DFT results

GGA-PBE run on Sr2MgWO6 in I4/m, No. 87, at 20 GPa finished: cell length a = 5.396 angstrom, c-axis length = 7.789 angstrom, calculated density = 7.020 g cm⁻³, nearest-neighbor distance averaged over all atoms = 2.031 angstrom, distance from tungsten to the closest atom in its first coordination shell = 1.900 angstrom, longest center-to-vertex distance in the W coordination polyhedron = 1.910 angstrom [measured: Sr2MgWO6 (I4/m) at ambient pressure: a = 5.588, c = 7.949 Å (295 K, X-ray diffraction)]
PBE+D3(BJ) run on Mo2VReS8 in P-6m2, No. 187, -1% biaxial strain in the (0001) plane finished: cell length a = 3.120 angstrom, c-axis length = 23.81 angstrom, calculated density = 5.672 g cm⁻³, nearest-neighbor distance averaged over all atoms = 2.379 angstrom, distance from sulfur to the closest atom in its first coordination shell = 2.334 angstrom, longest center-to-vertex distance in the S coordination polyhedron = 2.396 angstrom
r²SCAN+D3(BJ) run on alpha-BiI in C2/m, No. 12 finished: cell length a = 14.69 angstrom, lattice constant b = 4.377 angstrom, c-axis length = 20.29 angstrom, calculated density = 6.852 g cm⁻³, nearest-neighbor distance averaged over all atoms = 3.081 angstrom, angle between the a and c axes of the conventional cell = 93.31 °
r²SCAN run on TiWO5 in Pmn21, No. 31, -2.4% biaxial strain in the (001) plane finished: cell length a = 3.701 angstrom, lattice constant b = 3.780 angstrom, c-axis length = 12.85 angstrom, calculated density = 5.760 g cm⁻³, nearest-neighbor distance averaged over all atoms = 1.809 angstrom, distance from oxygen to the closest atom in its first coordination shell = 1.727 angstrom
PBE+U run on Ag2Cr9O19 in C2/m, No. 12 finished: cell length a = 12.20 angstrom, lattice constant b = 3.861 angstrom, c-axis length = 15.20 angstrom, angle between the a and c axes of the conventional cell = 103.8 °
GGA-PBEsol run on La2PtSiO6 in R-3, No. 148 finished: cell length a = 5.686 angstrom, c-axis length = 12.83 angstrom, calculated density = 8.278 g cm⁻³, nearest-neighbor distance averaged over all atoms = 1.965 angstrom
GGA-PBEsol run on ordered Ba0.5Ca0.5HfO3 in Pmm2, No. 25, at 6 GPa finished: cell length a = 4.053 angstrom, lattice constant b = 5.741 angstrom, c-axis length = 5.798 angstrom, calculated density = 7.760 g cm⁻³, nearest-neighbor distance averaged over all atoms = 2.130 angstrom
GGA-PBE run on ThCr2Si2-type KNi2Se2 in I4/mmm, No. 139, at 3 GPa finished: cell length a = 3.909 angstrom, c-axis length = 12.59 angstrom, calculated density = 5.428 g cm⁻³, nearest-neighbor distance averaged over all atoms = 2.553 angstrom, distance from nickel to the closest atom in its first coordination shell = 2.365 angstrom, longest center-to-vertex distance in the Ni coordination polyhedron = 2.365 angstrom [measured: KNi2Se2 (I4/mmm) at ambient pressure: a = 3.909, c = 13.412 Å (300 K, diffraction)]
GGA-PBEsol run on PbSrFeBiO6 in F-43m, at 4 GPa finished: cell length a = 8.045 angstrom, calculated density = 8.363 g cm⁻³, nearest-neighbor distance averaged over all atoms = 2.078 angstrom, mean Pb-site bond distance (CN = 12) = 2.849 angstrom
r²SCAN run on TaMo3N4 in R-3m, at 1.5 GPa finished: cell length a = 3.068 angstrom, c-axis length = 30.10 angstrom, calculated density = 10.65 g cm⁻³, nearest-neighbor distance averaged over all atoms = 2.160 angstrom, mean Mo-site bond distance (CN = 6) = 2.182 angstrom
GGA-PBEsol run on CsHgBr3 in P63/mmc, No. 194 finished: cell length a = 7.635 angstrom, c-axis length = 6.841 angstrom, calculated density = 5.513 g cm⁻³, nearest-neighbor distance averaged over all atoms = 3.015 angstrom
GGA-PBEsol run on Cr3Ga in Pm-3n finished: cell length a = 4.535 angstrom, calculated density = 8.037 g cm⁻³, nearest-neighbor distance averaged over all atoms = 2.334 angstrom [measured: a = 4.652 Å]
GGA-PBE run on In2SbAs in P-4m2, -1.5% uniaxial strain along [001] finished: cell length a = 4.566 angstrom, c-axis length = 12.60 angstrom, calculated density = 5.391 g cm⁻³, nearest-neighbor distance averaged over all atoms = 2.759 angstrom, distance from antimony to the closest atom in its first coordination shell = 2.837 angstrom, longest center-to-vertex distance in the Sb coordination polyhedron = 2.839 angstrom
GGA-PBEsol run on FePt in Imm2, No. 44 finished: cell length a = 3.773 angstrom, lattice constant b = 3.779 angstrom, c-axis length = 15.08 angstrom, calculated density = 15.51 g cm⁻³, nearest-neighbor distance averaged over all atoms = 2.624 angstrom, distance from platinum to the closest atom in its first coordination shell = 2.600 angstrom [measured: FePt (P4/mmm): density = 15.5 g/cm³ (equiatomic permanent-magnet alloy)]
PBE+D3(BJ) run on B8N6PAs in Pmm2, No. 25 finished: cell length a = 2.695 angstrom, lattice constant b = 13.20 angstrom, c-axis length = 4.779 angstrom, calculated density = 2.700 g cm⁻³, nearest-neighbor distance averaged over all atoms = 1.523 angstrom, distance from nitrogen to the closest atom in its first coordination shell = 1.359 angstrom
r²SCAN run on ordered In0.75Al0.25N in Pm, No. 6, -0.75% biaxial strain in the (100) plane finished: cell length a = 5.585 angstrom, lattice constant b = 3.394 angstrom, c-axis length = 5.927 angstrom, calculated density = 6.318 g cm⁻³, nearest-neighbor distance averaged over all atoms = 2.015 angstrom, distance from nitrogen to the closest atom in its first coordination shell = 1.884 angstrom